First-principles data

With GLLB-SC, we obtain for the (010) surface plane of orthorhombic CdAs (Pbca) (slab thickness = 7.8 Å) a computed Eg of 1.25 eV. Calculations on the (10-10) surface plane of rhombohedral ordered Mg0.5Zn0.5O (R-3m) (slab thickness = 5.3 Å) with PBE+D3 yield a computed Eg of 0.97 eV. Experiment gives Mg0.5Zn0.5O (alloy, P63mc) a band gap of 4.5 eV (film). With rVV10, we obtain for a (100) film of TiO2 (about 14 Å thick, with S for the outermost O) (remark: doubtful: the gap is so narrow that the bands may be crossed or inverted) a computed Eg of 0.09 eV. Calculations on monoclinic InBiF4 (P21) with DFT-PBE yield a computed Eg of 3.10 eV. Calculations on rhombohedral HfSn2S6 (R-3) with PBE+D3(BJ) yield a computed Eg of 0.51 eV. With DFT-PBE, we obtain for a freestanding sheet of monoclinic HfSnSe4 (P2/m) (3 monolayers) a computed Eg of 0.00 eV. Calculations on the (0001) surface of Li2AgP (P63/mmc) (15.3 Å film) with PW91 yield a computed Eg of 0.00 eV. With PBE+D3, we obtain for the (11-20) surface plane of rhombohedral ordered Ge0.75Si0.25 (R3m) (d_slab = 5.9 Å, hydrogen termination) a computed Eg of 1.62 eV. Calculations on monoclinic HfW2MoN4 (Pm) with DFT (LDA) yield a computed Eg of 0.00 eV. With DFT-PBE, we obtain for a freestanding sheet of Ge3H (Cl-terminated in place of the outermost H) a computed Eg of 0.00 eV. Calculations on a freestanding sheet of monoclinic NbWS2Te2 (Cm) (2 monolayers) with r²SCAN+D3(BJ) yield a computed Eg of 0.00 eV. With DFT-r2SCAN, we obtain for the (10-10) surface plane of hexagonal TiCrP (P-62m) (slab thickness = 11.1 Å) (remark: doubtful) a computed Eg of 0.00 eV.